DFT results

zinc-blende InP in F-43m, (110) surface, 10.4 Å film by PBE+D3(BJ) → CBM depth below vacuum 3.87 eV [experiment: electron affinity = 4.4 eV ((110) face, derived from the photoelectric threshold)]
ZrSnS4 in C2/m, #12, free-standing 2D crystal, layer count 2 by PBE+D3(BJ) → CBM depth below vacuum 6.25 eV
Sn2Ge4Se3Te3 in Cm, (010) surface, 12.5 Å film by r2SCAN meta-GGA → CBM depth below vacuum 4.02 eV
(11-20) Hg2PBr surface in R3m, #160, 8.7 Å thick layer by DFT (PBE) → CBM depth below vacuum 4.12 eV
GaAlN2 in P3m1, (11-20) surface, 4.8 Å film by HSE06@PBE → CBM depth below vacuum 3.59 eV
HfO2 in P42/nmc, (100) surface, 7.1 Å film by DFT-LDA → CBM depth below vacuum 2.43 eV [experiment: HfO2 (phase not stated): electron affinity = 2.7 eV]
(0001) Mg2Pt3O8 surface in R-3m, #166, 4.8 Å thick layer by HSE06@PBE → CBM depth below vacuum 2.31 eV
PbSnBr4 in C2/m, sheet, 2 layers by PBE0@PBE → CBM depth below vacuum 3.66 eV
(010) MgZnO2 surface in Pmc21, #26, 22.4 Å thick layer by HSE06@PBE → CBM depth below vacuum 3.06 eV
(11-20) MgZnSSe surface in P3m1, #156, 4.1 Å thick layer by PBE+U → CBM depth below vacuum 3.23 eV
WS2, sheet by DFT (PBEsol) → CBM depth below vacuum 3.97 eV
(001) rock-salt SnTe surface in Fm-3m, #225, 12.6 Å thick layer by WC → CBM depth below vacuum 3.70 eV [experiment: SnTe (Fm-3m): electron affinity = 4.2 eV (8e+20 carriers per cm³, from Al-Al2O3-SnTe junction, tunnelling)]